r2SCAN+rVV10 predicts that Ba3 O4 Zn1 [Pnma] (temperature: 300) has a c-axis lattice thermal conductivity at room temperature from the Boltzmann transport equation with r2SCAN of 0.75 W m⁻¹ K⁻¹.

G0W0@r2SCAN, before the exciton predicts that H1 O5 P1 Sn1 [P-1] has a one-shot GW bandgap before subtracting the exciton binding energy of 6.80 eV.

r2SCAN+rVV10 gives Cd2 O7 Rb2 Si2 [P-31m] a theoretical electronic band gap of 3.2 eV.

r2SCAN+U predicts that Cs2 F6 Mo1 Tl1 [Fm-3m] has a volume per atom of 21 Å3/atom. As measured, it has a volume of 20.72 Å³/atom (diffraction).

r2SCANh gives As1 Be1 Li1 [P4/nmm] (remark: without LO-TO splitting) a highest Γ-point phonon frequency of 575 cm⁻¹.

GGA-PBEsol predicts that Ag2 Cd1 Ge1 S4 [Pna2<sub>1</sub>] (temperature: 300) has a κ<sub>L</sub> along the c axis at room temperature from the phonon BTE with PBEsol of 0.77 W m⁻¹ K⁻¹.

r2SCAN+rVV10 gives Ca3AsP2 [P-62m] an E<sub>form</sub> of -1.3 eV atom⁻¹.

HSE06 hybrid DFT predicts that Hg2 S4 Si1 [I-42m] has a theoretical direct band gap of 2.36 eV, a theoretical E<sub>g</sub> (with SOC) of 2.09 eV, a volumetric mass density of 5.30 g/cc and an E<sub>hull</sub> (compound itself excluded from the hull) of 1 meV atom⁻¹.

Boltzmann equation in r2SCAN gives Cd3 Ge1 K2 P4 [Cm] (remark: without scattering by electrons; metallic, and in good metals electrons carry most of the heat; the lattice part leaves out scattering by electrons, so may be too high) a κ<sub>L</sub>,max/κ<sub>L</sub>,min at room temperature (r2SCAN, BTE) of 2.45, a smallest principal value of the lattice thermal conductivity tensor at room temperature from the Boltzmann transport equation with r²SCAN of 0.45 W m⁻¹ K⁻¹ and a r2SCAN BTE lattice thermal conductivity at room temperature, averaged over x, y and z of 0.75 W m⁻¹ K⁻¹.

perturbation theory (r2SCAN) predicts that germanium diselenide [Fdd2] has an ε<sub>inf</sub> specified in the AMSET settings of 6.1.

r2SCANh gives Bi2 Ca3 La2 O12 Sr1 [P1] an ion-clamped dielectric constant of 3.95, a frequency of the lowest Γ-point optical mode of 71 cm⁻¹ and a highest Γ-point phonon frequency including LO–TO splitting of 648 cm⁻¹.

r2SCAN meta-GGA gives Lu<sub>3</sub>Ga<sub>5</sub>O<sub>12</sub> garnet a G of 92 GPa and a Young's modulus E of 237 GPa.

r2SCAN meta-GGA predicts that Al2 Ni1 Y1 [Cmcm] has a hyperbolic bandwidth of 0.00 eV, a CIE 1976 a,b chroma of 4, a CIELAB L* of 78.2, an a* value of -2, a yellowness (b*) of 3 and a lowest of the three principal plasma energies of 3.07 eV.

r2SCAN+rVV10 predicts that Cu2CdSiSeS3 [Cm] has a maximum acousto-optical figure of merit n⁶p²/(ρv³) for longitudinal sound waves of 12.96 10⁻¹⁵ s³/kg, a maximum Brillouin figure of merit n⁷p²/(ρv) of 399.6 10⁻⁹ m² s/kg, a pressure coefficient of the mean refractive index of -0.24 10⁻³ per GPa and a largest stress-optical coefficient of 36.6 per TPa.

r2SCAN, for the best-conducting or the mean polarisation predicts that Li2Cu3Ge [R-3m] has a lowest plasmon excitation energy (polarization-averaged or polarized along the best-conducting direction) of 12.98 eV.

r2SCAN meta-GGA predicts that Si2Se [Cmcm] has an E<sub>form</sub> of 0.0 eV atom⁻¹.

r2SCAN+U gives Ca2 Cu1 O8 P2 [P-1] an E<sub>form</sub> of -2.7 eV atom⁻¹.

HSE06 hybrid DFT gives Ga4 Hg1 P4 Se1 [R3m] an E<sub>form</sub> of -0.5 eV atom⁻¹.

r2SCAN+U predicts that gamma-Fe2SiO4 [Fd-3m] has a largest local moment of 3.50 μB, a saturation magnetization of 0.00 T and an energy advantage of parallel spin alignment over the best alternative arrangement of -6 meV per magnetic atom. Experimentally, Fe2SiO4 (Pnma) has an ordered moment of 4 μB (for Fe, 4.2 K, Fe II site).

HSE06 hybrid DFT predicts that Ba4Ta2O9 [C2/c] has an ion-clamped dielectric constant of 3.75, a frequency of the lowest Γ-point optical mode of 26 cm⁻¹ and a highest Γ-point phonon frequency including LO–TO splitting of 833 cm⁻¹.

strained cells' levels (r2SCAN, without spin-orbit coupling) predicts that Bi6 Ca5 Cl12 O8 [Immm] has a deformation potential constant E<sub>1</sub> for electrons of 4.8 eV.

BSE on r2SCAN predicts that GaTeCl [Pnnm] has a Cl K-edge linear dichroism of 0.20 Mb and a BSE depth of the lowest-energy Cl K-edge XAS peak below the CBM of 0.9 eV.

r2SCAN meta-GGA predicts that Ge1 Hf1 [Pnma] has a G of 73 GPa and a Young's modulus E of 185 GPa.

HSE06 hybrid DFT predicts that Al2 As2 Ca1 O7 [R32] has a theoretical direct band gap of 5.69 eV, a theoretical E<sub>g</sub> (with SOC) of 5.57 eV, a volumetric mass density of 3.38 g/cc and an E<sub>hull</sub> (compound itself excluded from the hull) of 8 meV atom⁻¹.

r2SCAN meta-GGA predicts that the (10-11) Hg2 Yb1 surface [P6/mmm] has a work function φ of 3.5 eV.

optB86b-vdW gives dihafnium silicide [I4/mcm] a magnetization M of 0.0 μB per atom.

r2SCAN with the gap of HSE06, with independent particles gives B2 K1 O6 Sb1 [Cc] a max. principal optical refractive index extrapolated to zero photon energy of 1.70 and a single-oscillator energy E<sub>0</sub> of 11.7 eV.

isotropic Eliashberg theory in r2SCAN gives CrB-type nickel monoboride a T<sub>c</sub> (isotropic Migdal–Eliashberg) of 0.0 K.

r2SCAN meta-GGA gives P4 Si1 Sn1 Zn2 [I-4] a largest principal value of the r2SCAN BTE lattice thermal conductivity tensor at room temperature of 28.68 W m⁻¹ K⁻¹.

r2SCAN meta-GGA predicts that Sc3PdGa3 [Cmcm] has an E<sub>form</sub> of -0.7 eV atom⁻¹.

HSE06 hybrid DFT gives Ba1 Cu1 S3 Sc1 [Cmcm] a κ<sub>L</sub> along a at room temperature (HSE06, BTE) of 4.08 W m⁻¹ K⁻¹, a b-axis lattice thermal conductivity at room temperature (HSE06, phonon BTE) of 2.16 W m⁻¹ K⁻¹, a κ<sub>L</sub> along c at room temperature (HSE06, phonon BTE) of 2.46 W m⁻¹ K⁻¹, a thermal-conductivity-weighted median phonon mean free path at room temperature from HSE06 BTE calculations of 14.9 nm, an average isotopically pure lattice thermal conductivity at room temperature (BTE, HSE06) of 2.92 W m⁻¹ K⁻¹ and a fractional four-phonon scattering rate Γ<sub>4</sub>/Γ<sub>tot</sub> of heat-carrying phonons at room temperature from the HSE06 Boltzmann transport equation (BTE) of 9.1 %.

PBEsol, with the gap widened to HSE06's gives MgGa2SnN4 [I-42m] an optical dielectric constant ε<sub>∞</sub> with the gap opened to match HSE06 of 5.5 and a static dielectric constant with the band gap corrected to the HSE06 value of 10.0.